Relaxed structures from a DFT study of interstitial W in La2O3 (Ia-3)

They can include metastable forms and reference structures, such as a clean host or a free molecule. Learned potentials proposed many of the starting structures, and made any amorphous part.

A periodic cell (La64O96W, charge +5, atomic moments summing to 0.9 μB), relaxed in r2SCAN:
161
Lattice="-11.3787 -11.3787 0 -11.3787 0 -11.3787 0 -11.3787 -11.3787" pbc="T T T"
O -18.517 -18.174 -21.204
O -15.569 -15.096 -21.156
O -13.352 -12.966 -21.249
W -14.222 -14.223 -19.913
La -11.336 -8.508 -19.553
O -15.474 -12.9 -19.312
O -12.876 -13.352 -18.671
O -18.537 -16.002 -18.61
O -15.094 -15.48 -18.577
O -9.93 -10.271 -18.623
O -18.24 -21.144 -18.548
O -15.874 -18.649 -18.53
O -21.185 -18.557 -18.215
O -12.932 -9.922 -18.151
La -8.526 -8.874 -17.069
La -14.191 -19.635 -17.018
La -17.099 -17.144 -17.012
La -19.933 -14.579 -17.026
La -11.331 -11.341 -16.988
La -14.227 -14.001 -16.766
O -15.524 -9.934 -15.964
O -15.499 -21.286 -15.914
O -18.618 -18.517 -15.946
O -9.801 -12.838 -15.907
O -12.973 -15.64 -15.845
O -15.971 -12.949 -15.651
O -12.523 -18.645 -15.611
O -18.182 -15.517 -15.617
O -10.259 -9.823 -15.619
O -12.537 -7.262 -15.571
O -15.605 -18.233 -15.488
O -21.271 -15.91 -15.48
O -9.918 -15.921 -15.487
O -12.849 -12.587 -15.505
O -7.169 -10.2 -15.494
La -17.078 -19.928 -14.539
La -11.332 -14.25 -14.51
La -3.167 -11.344 -14.278
La -19.566 -17.065 -14.217
La -13.9 -17.097 -14.169
La -8.85 -11.366 -14.209
La -14.575 -11.346 -14.218
La -13.874 -5.721 -14.226
La -11.371 -19.893 -13.908
La -17.083 -14.221 -13.876
La -5.735 -14.193 -13.941
La -11.381 -8.543 -13.885
O -12.842 -21.589 -12.956
O -9.899 -18.243 -12.956
O -15.61 -15.893 -12.978
O -18.552 -12.535 -12.966
O -7.149 -12.522 -12.964
O -12.857 -10.207 -12.997
O -10.232 -12.943 -12.857
O -15.911 -9.805 -12.874
O -6.867 -7.269 -12.854
O -9.924 -6.807 -12.931
O -12.519 -15.497 -12.827
O -21.642 -12.927 -12.828
O -4.546 -9.797 -12.836
O -12.478 -4.118 -12.796
O -18.676 -15.587 -12.551
O -15.486 -12.828 -12.575
O -4.094 -12.804 -12.605
O -9.801 -9.898 -12.554
O -12.949 -18.535 -12.534
O -7.265 -15.608 -12.545
O -12.924 -7.135 -12.483
La -8.544 -19.571 -11.379
La -11.378 -17.063 -11.362
La -17.064 -17.046 -11.377
La -14.213 -14.54 -11.375
La -19.891 -13.865 -11.42
La -8.598 -13.904 -11.422
La -17.061 -11.384 -11.383
La -11.401 -11.38 -11.375
La -5.699 -11.369 -11.381
La -14.225 -8.894 -11.404
La -2.879 -8.808 -11.429
La -8.514 -8.223 -11.384
La -11.279 -5.743 -11.427
O -15.515 -7.146 -10.297
O -9.779 -15.61 -10.201
O -12.971 -12.833 -10.214
O -18.642 -9.888 -10.231
O -7.273 -9.925 -10.225
O -4.124 -7.131 -10.233
O -9.837 -4.194 -10.165
O -6.933 -12.995 -9.961
O -10.207 -18.68 -9.899
O -15.901 -15.478 -9.925
O -18.245 -12.958 -9.935
O -12.555 -9.782 -9.922
O -1.196 -9.794 -9.916
O -10.213 -7.26 -9.922
O -12.832 -15.906 -9.792
O -9.936 -12.525 -9.812
O -15.62 -10.2 -9.804
O -4.252 -10.135 -9.781
O -7.165 -6.839 -9.806
O -9.908 -1.065 -9.835
O -12.972 -4.17 -9.137
La -17.111 -8.558 -8.894
La -5.721 -8.478 -8.852
La -11.385 -14.217 -8.85
La -11.02 -2.762 -8.742
La -8.249 -11.347 -8.562
La -8.9 -17.095 -8.527
La -19.546 -11.35 -8.54
La -13.907 -11.386 -8.524
La -2.571 -11.033 -8.527
La -14.5 -6.033 -8.542
La -8.82 -5.723 -8.509
La -3.16 -5.684 -8.539
La -6.047 -14.309 -8.332
La -11.349 -8.591 -8.217
La -5.68 -2.853 -8.217
O -15.613 -12.544 -7.274
O -9.906 -10.232 -7.263
O -12.817 -6.932 -7.289
O -1.447 -6.868 -7.26
O -7.131 -4.546 -7.26
O -10.199 -15.488 -7.133
O -12.543 -12.97 -7.14
O -6.857 -9.811 -7.149
O -4.513 -7.29 -7.144
O -10.135 -4.074 -7.112
O -7.229 -12.876 -6.907
O -4.096 -4.237 -6.851
O -7.286 -1.458 -6.869
O -12.946 -9.936 -6.832
O -9.796 -7.144 -6.847
La -14.23 -13.907 -5.69
La -17.067 -11.382 -5.709
La -11.385 -11.399 -5.687
La -8.557 -8.847 -5.687
La -2.841 -8.175 -5.662
La -11.367 -5.699 -5.69
La -5.67 -5.69 -5.693
La -0.008 -5.681 -5.682
La -8.469 -3.163 -5.651
La -5.79 -11.326 -5.642
O -9.768 -12.857 -4.516
O -7.269 -7.171 -4.516
O -1.582 -4.239 -4.489
O -10.203 -9.798 -4.213
O -6.835 -4.122 -4.215
O -4.545 -1.568 -4.242
O -12.836 -12.553 -4.085
O -7.145 -10.259 -4.14
O -4.212 -6.862 -4.07
La -11.361 -14.224 -3.19
La -5.688 -8.525 -3.183
La -8.218 -5.698 -2.864
La -8.878 -11.379 -2.85
O -4.219 -4.478 -1.565
O -6.811 -7.243 -1.452
O -9.829 -9.926 -1.123
La -2.842 -3.064 -0.304
La -11.345 -11.299 -0.052
La -5.737 -5.727 -0.084

A periodic cell (La64O96W, charge +4, atomic moments summing to 1.8 μB), relaxed in r2SCAN:
161
Lattice="-11.3787 -11.3787 0 -11.3787 0 -11.3787 0 -11.3787 -11.3787" pbc="T T T"
La -17.069 -17.058 -22.736
O -13.033 -12.841 -21.554
O -15.914 -15.487 -21.288
O -18.526 -18.213 -21.156
La -14.542 -17.077 -19.898
La -13.94 -11.433 -19.935
La -17.064 -14.224 -19.588
O -18.532 -15.921 -18.654
O -15.597 -12.527 -18.65
O -18.195 -21.204 -18.566
O -12.571 -12.964 -18.55
O -15.922 -18.65 -18.514
O -10.11 -9.873 -18.541
O -15.474 -15.595 -18.225
O -21.403 -18.632 -17.858
O -12.731 -9.811 -17.856
W -11.378 -8.532 -17.212
La -14.219 -19.592 -17.057
La -11.383 -17.071 -17.05
La -19.885 -14.524 -17.05
La -11.283 -11.678 -17.124
La -8.272 -8.855 -17.069
La -17.021 -17.036 -17.046
La -14.246 -13.922 -17.043
La -17.11 -11.409 -17.047
O -15.513 -21.3 -15.901
O -18.612 -18.509 -15.927
O -12.963 -15.598 -15.873
O -9.714 -12.833 -15.854
O -15.522 -9.935 -15.925
O -10.415 -9.556 -15.811
O -12.341 -7.508 -15.811
O -12.545 -18.645 -15.583
O -18.246 -15.47 -15.594
O -15.886 -12.973 -15.591
O -15.593 -18.226 -15.455
O -21.362 -15.903 -15.528
O -9.906 -15.894 -15.467
O -12.77 -12.541 -15.522
O -7.188 -10.199 -15.481
La -17.039 -19.89 -14.522
La -11.36 -14.252 -14.512
La -19.604 -17.058 -14.232
La -13.894 -17.072 -14.206
La -14.529 -11.385 -14.227
La -8.813 -11.415 -14.154
La -3.182 -11.382 -14.228
La -13.943 -5.649 -14.156
La -11.379 -19.912 -13.89
La -17.066 -14.221 -13.883
La -5.686 -14.222 -13.89
La -11.378 -8.532 -13.742
O -12.866 -21.592 -12.973
O -9.891 -18.23 -12.974
O -7.159 -12.519 -12.972
O -15.605 -15.901 -12.941
O -18.53 -12.541 -12.943
O -12.835 -10.231 -12.938
O -15.895 -9.817 -12.852
O -6.86 -7.247 -12.852
O -9.918 -6.834 -12.94
O -12.529 -15.459 -12.818
O -21.605 -12.986 -12.821
O -10.187 -12.963 -12.826
O -4.55 -9.792 -12.838
O -12.566 -4.103 -12.828
O -9.791 -9.909 -12.584
O -12.964 -7.155 -12.585
O -12.93 -18.518 -12.484
O -18.676 -15.598 -12.54
O -7.257 -15.597 -12.541
O -15.458 -12.844 -12.537
O -4.113 -12.847 -12.539
La -8.477 -19.59 -11.429
La -11.333 -17.009 -11.442
La -14.226 -14.55 -11.371
La -19.907 -13.893 -11.372
La -8.503 -13.895 -11.36
La -17.049 -11.383 -11.386
La -11.378 -11.395 -11.353
La -5.683 -11.387 -11.361
La -14.233 -8.88 -11.361
La -2.902 -8.854 -11.426
La -8.523 -8.186 -11.363
La -11.375 -5.67 -11.356
La -5.711 -5.679 -11.386
La -14.248 -3.173 -11.358
O -9.721 -15.606 -10.18
O -12.948 -12.857 -10.209
O -18.645 -9.918 -10.213
O -7.281 -9.915 -10.224
O -15.473 -7.153 -10.221
O -4.115 -7.148 -10.214
O -9.806 -4.208 -10.21
O -10.119 -18.573 -9.966
O -1.257 -9.872 -9.965
O -15.883 -15.514 -9.883
O -6.836 -12.96 -9.911
O -18.252 -12.929 -9.883
O -12.532 -9.804 -9.914
O -10.224 -7.263 -9.915
O -12.798 -15.97 -9.752
O -9.909 -12.539 -9.793
O -15.589 -10.224 -9.799
O -4.227 -10.235 -9.777
O -7.168 -6.844 -9.798
O -12.844 -4.53 -9.792
O -9.959 -1.096 -9.752
La -11.371 -14.197 -8.877
La -17.028 -8.526 -8.878
La -5.726 -8.542 -8.878
La -11.381 -2.872 -8.874
La -11.378 -19.91 -8.694
La -8.811 -17.013 -8.56
La -19.569 -11.382 -8.577
La -3.191 -5.685 -8.578
La -13.886 -11.376 -8.524
La -8.21 -11.371 -8.523
La -8.871 -5.691 -8.525
La -11.379 -8.532 -8.194
La -5.688 -2.844 -8.208
O -15.613 -12.548 -7.265
O -9.911 -10.216 -7.259
O -12.843 -6.85 -7.253
O -7.141 -4.519 -7.267
O -10.181 -15.482 -7.176
O -4.562 -7.241 -7.188
O -1.269 -7.192 -7.164
O -12.526 -13.004 -7.136
O -6.833 -9.797 -7.138
O -10.227 -4.064 -7.135
O -4.063 -4.248 -6.869
O -7.313 -1.439 -6.869
O -7.275 -12.852 -6.849
O -12.964 -9.929 -6.84
O -9.791 -7.137 -6.841
La -11.473 -16.765 -5.749
La -14.245 -13.871 -5.687
La -11.37 -11.375 -5.677
La -8.538 -8.854 -5.682
La -3.107 -8.211 -5.691
La -5.711 -5.652 -5.689
La -8.508 -3.193 -5.687
La -5.666 -0.036 -5.689
O -9.791 -12.848 -4.498
O -7.244 -7.144 -4.524
O -1.661 -4.232 -4.477
O -10.213 -9.799 -4.209
O -6.828 -4.1 -4.23
O -4.546 -1.586 -4.231
O -12.846 -12.548 -4.09
O -7.164 -10.219 -4.08
O -4.19 -6.868 -4.101
La -11.393 -14.193 -3.137
La -5.72 -8.554 -3.144
La -8.864 -11.371 -2.832
La -8.193 -5.684 -2.849
O -4.216 -4.547 -1.592
O -6.826 -7.273 -1.459
O -9.826 -9.927 -1.107
La -0.048 -0.06 -0.065

A periodic cell (La32O48W, charge +5, atomic moments summing to 0.9 μB), relaxed in r2SCAN with forces of up to 0.23 eV/Å left:
81
Lattice="0 0 -11.3787 0 11.3787 0 11.3787 0 0" pbc="T T T"
La 8.465 2.556 -11.372
La 0.002 5.651 -11.313
La 2.936 8.776 -11.298
La 5.748 11.328 -11.323
La 0.079 0.124 -11.039
O 4.076 1.413 -10.314
O 7.3 4.213 -10.258
O 1.599 7.131 -10.238
O 9.863 9.992 -10.219
O 10.147 1.66 -9.94
O 1.212 4.046 -9.945
O 4.234 4.509 -9.85
O 6.891 7.279 -9.929
O 4.519 9.72 -9.913
O 7.136 1.165 -9.804
O 9.94 6.85 -9.805
O 1.506 10.187 -9.781
La 5.715 2.868 -8.891
La 0.007 8.473 -8.881
La 2.563 5.683 -8.56
La 8.23 5.677 -8.557
La 3.242 11.369 -8.557
La 8.789 11.368 -8.56
La 0.008 2.885 -8.231
La 5.713 8.491 -8.229
O 1.509 1.175 -7.33
O 9.943 4.508 -7.313
O 4.234 6.851 -7.262
O 7.136 10.192 -7.312
O 4.521 1.64 -7.206
O 6.893 4.074 -7.186
O 1.212 7.312 -7.166
O 10.147 9.701 -7.174
O 9.863 1.367 -6.896
O 1.607 4.23 -6.881
O 7.302 7.148 -6.862
O 4.076 9.949 -6.799
La 0.079 11.239 -6.074
La 5.746 0.032 -5.793
La 2.942 2.582 -5.816
La 0.001 5.702 -5.802
La 8.581 3.139 -5.724
La 5.734 5.649 -5.726
La 2.933 8.155 -5.723
La 8.469 8.798 -5.743
O 7.272 1.466 -4.563
O 4.134 4.204 -4.584
O 9.791 7.199 -4.516
O 10.26 4.182 -4.278
O 4.573 7.253 -4.253
O 6.868 9.821 -4.257
O 4.257 1.245 -4.224
O 1.524 6.775 -4.175
O 0.579 1.302 -4.124
O 7.19 4.509 -4.148
O 1.428 10.138 -4.145
O 10.15 10.38 -3.897
La 5.743 2.899 -3.207
La 0.022 8.192 -3.18
La 3.249 5.678 -2.868
La 8.8 5.678 -2.868
W 0.086 11.367 -2.868
La 3.012 11.371 -2.864
La 8.062 11.368 -2.874
La 0.016 3.161 -2.551
La 5.743 8.458 -2.532
O 10.146 0.974 -1.837
O 1.433 1.227 -1.58
O 1.521 4.581 -1.565
O 7.188 6.848 -1.587
O 0.578 10.06 -1.605
O 6.867 1.534 -1.486
O 4.569 4.101 -1.486
O 10.257 7.175 -1.455
O 4.257 10.111 -1.513
O 9.785 4.159 -1.214
O 4.13 7.155 -1.156
O 7.272 9.896 -1.18
La 2.931 3.208 -0.01
La 5.725 5.706 -0.012
La 8.575 8.225 -0.012

A periodic cell (La64O96W, charge +5, atomic moments summing to 0.9 μB), relaxed in r2SCAN:
161
Lattice="-11.3787 -11.3787 0 -11.3787 0 -11.3787 0 -11.3787 -11.3787" pbc="T T T"
O -12.999 -12.847 -21.588
O -15.924 -15.503 -21.29
O -18.547 -18.218 -21.179
La -13.961 -11.397 -19.955
La -14.572 -17.069 -19.912
La -17.094 -14.254 -19.581
La -11.415 -8.504 -19.617
O -18.543 -15.919 -18.647
O -15.631 -12.571 -18.647
O -9.892 -10.172 -18.644
O -18.264 -21.097 -18.537
O -15.923 -18.636 -18.535
O -12.615 -13.052 -18.531
O -21.188 -18.526 -18.222
O -15.483 -15.597 -18.21
O -12.918 -10.007 -18.235
La -11.323 -11.5 -17.447
La -8.476 -8.773 -17.172
La -14.242 -19.579 -17.07
La -17.091 -17.062 -17.071
La -19.933 -14.542 -17.057
La -14.316 -13.946 -17.11
O -15.505 -21.273 -15.902
O -18.676 -18.518 -15.924
O -12.982 -15.568 -15.882
O -15.517 -9.924 -15.922
O -12.566 -18.623 -15.613
O -18.233 -15.466 -15.599
O -15.872 -12.961 -15.595
O -7.157 -10.11 -15.567
O -12.527 -7.217 -15.625
O -15.628 -18.213 -15.475
O -9.886 -15.96 -15.523
O -21.324 -15.925 -15.485
O -9.97 -12.616 -15.516
O -10.815 -10.067 -15.473
O -12.628 -12.35 -15.248
La -11.397 -14.558 -14.553
La -17.038 -19.855 -14.539
La -13.949 -5.642 -14.251
La -13.952 -17.116 -14.194
La -19.574 -17.015 -14.229
La -14.742 -11.378 -14.223
W -11.305 -11.38 -14.221
La -8.393 -11.377 -14.223
La -3.195 -11.378 -14.222
La -11.404 -19.919 -13.906
La -5.657 -14.281 -13.906
La -17.097 -14.23 -13.87
La -11.395 -8.2 -13.894
O -12.628 -10.407 -13.195
O -12.879 -21.59 -12.955
O -9.946 -18.212 -12.96
O -10.815 -12.691 -12.969
O -15.601 -15.89 -12.932
O -7.155 -12.645 -12.882
O -18.544 -12.529 -12.949
O -9.968 -10.141 -12.927
O -15.872 -9.797 -12.85
O -9.885 -6.799 -12.923
O -12.529 -15.538 -12.82
O -21.619 -12.964 -12.821
O -4.606 -9.829 -12.831
O -6.864 -7.255 -12.835
O -12.564 -4.133 -12.832
O -12.979 -7.19 -12.564
O -13.007 -18.547 -12.536
O -18.657 -15.579 -12.528
O -7.297 -15.617 -12.522
O -4.123 -12.863 -12.543
O -15.514 -12.832 -12.523
La -8.559 -19.596 -11.387
La -5.716 -17.075 -11.375
La -17.067 -17.038 -11.368
La -14.221 -14.525 -11.368
La -19.936 -13.881 -11.379
La -17.106 -11.381 -11.356
La -0.031 -11.367 -11.382
La -2.877 -8.862 -11.384
La -8.491 -8.163 -11.361
La -14.241 -3.181 -11.374
La -11.415 -17.127 -11.34
La -8.479 -13.983 -11.281
La -5.643 -11.416 -11.323
La -14.316 -8.81 -11.337
La -11.397 -5.652 -11.33
La -11.323 -11.255 -10.995
O -7.347 -9.96 -10.29
O -9.808 -15.61 -10.224
O -12.918 -12.748 -10.208
O -18.666 -9.913 -10.221
O -15.486 -7.162 -10.237
O -4.142 -7.149 -10.21
O -9.818 -4.234 -10.208
O -10.23 -18.664 -9.905
O -15.913 -15.45 -9.912
O -18.251 -12.95 -9.895
O -6.888 -13.041 -9.912
O -1.216 -9.791 -9.907
O -12.615 -9.702 -9.913
O -10.216 -7.313 -9.936
O -12.866 -15.881 -9.782
O -9.891 -12.587 -9.802
O -15.631 -10.185 -9.797
O -4.275 -10.227 -9.773
O -7.199 -6.869 -9.823
O -12.856 -4.548 -9.792
O -9.953 -1.142 -9.736
La -17.097 -8.503 -8.868
La -5.706 -8.525 -8.858
La -11.398 -2.873 -8.893
La -11.413 -14.253 -8.827
La -19.576 -11.377 -8.568
La -8.866 -17.069 -8.534
La -13.959 -11.357 -8.49
La -8.195 -11.384 -8.499
La -8.877 -5.688 -8.534
La -3.195 -5.688 -8.532
La -11.395 -8.505 -8.172
La -5.702 -2.853 -8.208
O -15.65 -12.527 -7.293
O -9.95 -10.238 -7.332
O -1.488 -6.875 -7.285
O -12.855 -6.832 -7.276
O -10.226 -15.472 -7.163
O -12.591 -12.963 -7.159
O -6.871 -9.808 -7.171
O -4.535 -7.306 -7.154
O -7.198 -4.506 -7.244
O -10.216 -4.064 -7.131
O -12.995 -9.909 -6.855
O -9.818 -7.142 -6.858
O -4.14 -4.228 -6.855
O -7.285 -12.846 -6.847
O -7.347 -1.419 -6.776
La -11.415 -17.007 -5.729
La -14.252 -13.89 -5.682
La -11.404 -11.388 -5.684
La -5.73 -11.377 -5.708
La -17.022 -11.341 -5.744
La -8.556 -8.873 -5.689
La -2.845 -8.231 -5.695
La -11.399 -5.727 -5.738
La -5.688 -5.716 -5.697
La -8.49 -3.214 -5.705
O -9.826 -12.847 -4.523
O -7.28 -7.175 -4.537
O -1.627 -4.208 -4.53
O -10.239 -9.791 -4.246
O -6.863 -4.122 -4.231
O -4.605 -1.55 -4.236
O -12.876 -12.543 -4.109
O -7.169 -10.225 -4.118
O -4.223 -6.867 -4.133
La -11.4 -14.216 -3.161
La -5.72 -8.527 -3.196
La -8.887 -11.378 -2.843
La -8.197 -5.742 -2.837
O -4.248 -4.546 -1.592
O -6.858 -7.291 -1.467
O -9.829 -9.911 -1.166

A periodic cell (La32O48W, charge +6), relaxed in HSE06:
81
Lattice="0 0 -11.3787 0 11.3787 0 11.3787 0 0" pbc="T T T"
O 7.241 4.279 -10.302
O 4.117 1.483 -10.228
O 1.567 7.151 -10.151
O 4.409 9.786 -9.965
O 10.151 1.565 -9.916
O 1.183 4.08 -9.907
O 7.102 1.278 -9.787
O 4.23 4.576 -9.849
O 7.232 7.827 -9.756
O 9.238 9.756 -9.836
O 1.409 10.301 -9.824
O 9.757 7.23 -9.238
La 5.607 2.886 -8.879
La 0.379 8.545 -8.746
La 3.151 0.077 -8.562
La 8.747 0.379 -8.521
La 8.321 5.308 -8.547
La 2.537 5.61 -8.504
W 8.534 8.532 -8.533
La 5.309 8.521 -8.32
La 0.081 2.802 -8.188
O 7.311 9.835 -7.827
O 9.965 4.408 -7.279
O 9.837 9.238 -7.31
O 1.458 1.111 -7.219
O 4.506 1.607 -7.159
O 6.916 4.122 -7.15
O 4.28 6.765 -7.243
O 7.83 7.309 -7.23
O 1.281 7.28 -7.102
O 4.122 9.915 -6.916
O 9.825 1.407 -6.765
O 1.572 4.204 -6.839
La 2.832 2.521 -5.687
La 0.013 5.676 -5.676
La 0.07 0.056 -5.575
La 5.576 0.068 -5.63
La 8.563 3.15 -5.61
La 5.63 5.577 -5.62
La 2.886 8.186 -5.606
La 8.521 8.746 -5.309
O 7.218 1.459 -4.577
O 4.136 4.22 -4.546
O 1.609 9.906 -4.507
O 9.786 7.101 -4.407
O 6.765 9.823 -4.279
O 1.143 1.552 -4.221
O 10.228 4.116 -4.205
O 4.577 7.219 -4.229
O 4.221 1.142 -4.135
O 7.16 4.507 -4.081
O 1.483 6.839 -4.115
O 9.915 10.15 -4.122
La 5.687 2.831 -3.166
La 0.077 8.505 -3.152
La 8.187 0.082 -2.887
La 3.167 5.686 -2.857
La 2.52 0.001 -2.832
La 8.879 5.606 -2.801
La 0.001 2.856 -2.521
La 5.611 8.562 -2.536
O 9.907 1.181 -1.607
O 1.468 4.545 -1.553
O 7.151 6.916 -1.567
O 4.205 10.227 -1.574
O 6.84 1.573 -1.482
O 4.546 4.136 -1.468
O 1.112 9.847 -1.459
O 10.302 7.242 -1.409
O 7.281 9.965 -1.28
O 4.08 7.159 -1.182
O 1.553 1.467 -1.143
O 9.848 4.229 -1.112
La 8.546 8.319 -0.379
La 0.058 0.111 -0.07
La 8.506 2.537 -0.076
La 0.112 5.618 -0.057
La 5.619 5.631 -0.113
La 2.803 8.88 -0.082
La 5.674 0.011 -0.014
La 2.856 3.166 -0.002

A periodic cell (La32O48W, charge +5, net moment 1 μB), relaxed in HSE06:
81
Lattice="0 0 -11.3787 0 11.3787 0 11.3787 0 0" pbc="T T T"
O 7.23 4.264 -10.299
O 4.12 1.476 -10.229
O 1.552 7.167 -10.155
O 4.421 9.768 -9.969
O 10.173 1.593 -9.93
O 1.182 4.091 -9.907
O 9.388 9.786 -9.868
O 7.119 1.268 -9.791
O 4.223 4.578 -9.836
O 7.188 7.679 -9.774
O 1.438 10.316 -9.843
O 9.777 7.213 -9.134
La 5.612 2.872 -8.885
La 0.349 8.602 -8.735
La 3.169 0.058 -8.563
La 8.803 0.335 -8.538
La 8.265 5.352 -8.529
La 2.519 5.629 -8.503
W 8.534 8.533 -8.533
La 5.34 8.464 -8.332
La 0.075 2.815 -8.182
O 7.291 9.852 -7.933
O 9.949 4.419 -7.275
O 9.879 9.387 -7.293
O 1.466 1.11 -7.23
O 4.507 1.595 -7.16
O 4.251 6.75 -7.224
O 7.679 7.279 -7.198
O 6.894 4.094 -7.138
O 1.268 7.298 -7.098
O 4.137 9.899 -6.911
O 9.837 1.424 -6.767
O 1.567 4.21 -6.838
La 2.831 2.521 -5.688
La -0.001 5.687 -5.685
La 0.052 0.034 -5.6
La 5.581 0.06 -5.636
La 8.568 3.152 -5.614
La 5.655 5.597 -5.63
La 2.884 8.184 -5.607
La 8.541 8.746 -5.389
O 7.223 1.455 -4.575
O 4.143 4.223 -4.549
O 1.603 9.905 -4.506
O 9.788 7.108 -4.42
O 6.783 9.817 -4.299
O 1.138 1.548 -4.23
O 10.232 4.122 -4.203
O 4.575 7.22 -4.223
O 4.222 1.138 -4.142
O 7.165 4.507 -4.076
O 1.478 6.837 -4.106
O 9.922 10.158 -4.113
La 5.688 2.835 -3.168
La 0.059 8.505 -3.147
La 8.189 0.062 -2.892
La 3.175 5.682 -2.855
La 2.514 0.004 -2.832
La 8.878 5.625 -2.796
La 0.001 2.852 -2.522
La 5.629 8.56 -2.541
O 9.902 1.18 -1.612
O 7.145 6.908 -1.575
O 4.211 10.229 -1.581
O 6.835 1.565 -1.486
O 4.551 4.138 -1.459
O 1.466 4.549 -1.546
O 1.113 9.846 -1.465
O 10.284 7.248 -1.389
O 7.279 9.958 -1.268
O 4.085 7.161 -1.182
O 1.545 1.465 -1.139
O 9.845 4.232 -1.113
La 8.526 8.32 -0.299
La 0.033 0.089 -0.058
La 8.498 2.536 -0.074
La 0.108 5.628 -0.052
La 5.635 5.652 -0.089
La 2.805 8.882 -0.082
La 5.689 0 -0.003
La 2.858 3.166 0

A periodic cell (La32O48W, charge +4, net moment 2 μB), relaxed in HSE06:
81
Lattice="0 0 -11.3787 0 11.3787 0 11.3787 0 0" pbc="T T T"
La 5.694 11.373 -11.374
O 7.228 4.263 -10.299
O 4.118 1.478 -10.23
O 1.58 7.149 -10.173
O 4.434 9.782 -9.951
O 10.178 1.584 -9.922
O 1.183 4.089 -9.903
O 9.379 9.803 -9.911
O 7.12 1.254 -9.785
O 4.227 4.572 -9.838
O 7.16 7.683 -9.809
O 1.426 10.3 -9.839
O 9.805 7.161 -9.335
La 5.629 2.876 -8.882
La 0.273 8.561 -8.775
La 3.159 0.051 -8.561
La 8.279 5.417 -8.551
La 8.788 0.27 -8.516
La 2.529 5.636 -8.505
W 8.534 8.533 -8.533
La 5.416 8.504 -8.292
La 0.059 2.812 -8.185
O 7.262 9.904 -7.732
O 9.947 4.433 -7.282
O 9.907 9.382 -7.258
O 1.461 1.115 -7.229
O 4.506 1.598 -7.164
O 4.262 6.766 -7.228
O 7.688 7.263 -7.156
O 6.889 4.103 -7.145
O 1.255 7.284 -7.115
O 4.109 9.917 -6.894
O 9.839 1.424 -6.768
O 1.571 4.209 -6.837
La 5.606 0.045 -5.665
La 2.833 2.514 -5.688
La 11.373 5.692 -5.693
La 0.044 0.02 -5.608
La 8.562 3.158 -5.636
La 5.666 5.609 -5.643
La 2.878 8.184 -5.628
La 8.518 8.775 -5.416
O 7.229 1.46 -4.573
O 4.146 4.226 -4.551
O 1.601 9.902 -4.507
O 9.787 7.116 -4.431
O 6.772 9.835 -4.27
O 1.136 1.542 -4.227
O 10.231 4.116 -4.209
O 4.572 7.229 -4.227
O 4.226 1.134 -4.147
O 7.164 4.506 -4.087
O 1.479 6.836 -4.116
O 9.92 10.173 -4.102
La 5.688 2.832 -3.174
La 0.053 8.505 -3.156
La 8.185 0.06 -2.878
La 3.175 5.688 -2.855
La 2.513 0 -2.833
La 8.882 5.627 -2.81
La 0.001 2.854 -2.514
La 5.635 8.56 -2.532
O 9.903 1.181 -1.601
O 7.147 6.892 -1.586
O 4.21 10.23 -1.572
O 6.836 1.572 -1.479
O 4.552 4.145 -1.461
O 1.462 4.553 -1.541
O 1.117 9.837 -1.461
O 10.296 7.23 -1.418
O 7.281 9.95 -1.257
O 4.088 7.164 -1.181
O 1.542 1.461 -1.136
O 9.838 4.227 -1.115
La 8.549 8.29 -0.273
La 8.506 2.529 -0.052
La 5.645 5.667 -0.08
La 2.811 8.881 -0.059
La 0.022 0.078 -0.045
La 2.855 3.173 -0.001
La 0.083 5.642 -0.023

A periodic cell (La32O48W, charge +3, net moment 3 μB), relaxed in HSE06:
81
Lattice="0 0 -11.3787 0 11.3787 0 11.3787 0 0" pbc="T T T"
O 7.234 4.244 -10.28
O 4.108 1.481 -10.226
O 1.585 7.147 -10.185
O 10.187 1.585 -9.918
O 1.174 4.101 -9.905
O 4.463 9.791 -9.948
O 9.527 9.809 -9.936
O 7.12 1.226 -9.79
O 4.23 4.567 -9.825
O 7.132 7.539 -9.81
O 1.443 10.28 -9.835
O 9.81 7.131 -9.526
La 5.641 2.865 -8.881
La 0.218 8.553 -8.803
La 3.162 0.039 -8.556
La 8.264 5.471 -8.553
La 8.804 0.216 -8.514
La 2.526 5.647 -8.511
W 8.533 8.533 -8.534
La 5.471 8.513 -8.264
La 0.047 2.822 -8.186
O 7.257 9.935 -7.541
O 9.947 4.461 -7.277
O 9.935 9.526 -7.257
O 1.459 1.12 -7.241
O 4.515 1.587 -7.162
O 4.246 6.785 -7.231
O 6.88 4.102 -7.15
O 1.226 7.274 -7.119
O 7.54 7.257 -7.131
O 4.105 9.918 -6.881
O 9.833 1.444 -6.787
O 1.58 4.206 -6.841
La 5.637 0.022 -5.681
La 2.838 2.503 -5.688
La 5.684 5.634 -5.666
La 0 5.684 -5.686
La 0.022 0.007 -5.638
La 8.555 3.165 -5.648
La 2.865 8.19 -5.644
La 8.513 8.803 -5.47
O 7.242 1.457 -4.568
O 4.146 4.23 -4.556
O 9.792 7.121 -4.462
O 1.587 9.906 -4.514
O 1.133 1.54 -4.229
O 10.226 4.107 -4.205
O 4.567 7.239 -4.232
O 6.787 9.834 -4.245
O 4.229 1.132 -4.147
O 7.161 4.514 -4.098
O 1.483 6.841 -4.11
O 9.92 10.186 -4.103
La 5.686 2.836 -3.185
La 0.042 8.51 -3.16
La 8.188 0.044 -2.864
La 2.506 0 -2.838
La 8.879 5.643 -2.825
La 3.183 5.687 -2.849
La 0.002 2.85 -2.503
La 5.647 8.555 -2.529
O 9.906 1.173 -1.589
O 7.147 6.879 -1.585
O 4.207 10.225 -1.578
O 6.841 1.58 -1.484
O 4.557 4.147 -1.46
O 1.459 4.555 -1.541
O 1.121 9.826 -1.457
O 10.28 7.231 -1.444
O 4.102 7.16 -1.173
O 7.274 9.945 -1.226
O 1.543 1.458 -1.132
O 9.825 4.23 -1.12
La 8.554 8.263 -0.218
La 5.688 0.004 -0.002
La 0.005 0.052 -0.022
La 8.511 2.523 -0.04
La 2.852 3.184 0
La 0.052 5.666 -0.007
La 5.666 5.679 -0.05
La 2.823 8.877 -0.045
